Computed values

formula & space group & case & method & remark & volume [Å³/atom] & expt. \\
\hline
2H-molybdenum ditelluride & - & (0001) biaxial strain, ε = -1% & DFT-LDA & - & 24 & unstrained MoTe2 (P63/mmc): volume 24.96 Å³/atom (diffraction) \\
AgMn4O8 & R-3m & - & DFT (PBEsol) & - & 12 & - \\
rock-salt PbSe & Fm-3m & +1% biaxial strain in the (001) plane & r2SCAN meta-GGA & - & 30 & unstrained PbSe (Fm-3m): volume 28.45 Å³/atom (120 K, diffraction) \\
Al1 C2 Mg1 Ti6 & P4/mmm, No. 123 & - & r2SCAN meta-GGA & - & 15 & - \\
Pd1 Pt1 Rb4 & R-3m, No. 166 & - & PET-OMat-S (machine-learned potential) & - & 44 & - \\
CoNi3Cu8 & Pm-3m & - & DFT (PBE) & - & 14 & - \\
β-quartz germania & - & P = 12 GPa & rigid-ion Morse (force field) & doubtful: it relaxed to a cell whose proportions differ from the given one's by over 8% & 16 & GeO2 (P42/mnm) at ambient pressure: volume 9.23 Å³/atom (diffraction) \\
ordered Sn0.5Si0.5Se2 & C2, No. 5 & - & PET-MAD-S 1.6 (machine-learned potential) & - & 31 & - \\
N5 Sc4 Y1 & Immm, No. 71 & (100) biaxial strain, ε = -3% & LAK & - & 12 & - \\
Nb1 O4 Sb1 & P2_1/c, No. 14 & - & r2SCAN meta-GGA & - & 14 & Nb1 O4 Sb1 (Pna21): volume 13.47 Å³/atom (diffraction) \\
Er2Fe2CoSn5 & Ibam & - & DFT (PBE) & - & 20 & - \\
Al2 B2 Ga1 N5 & R3m, No. 160 & R3m atomic arrangement with 12% mixed pairs & DFT (PBEsol) & - & 9 & - \\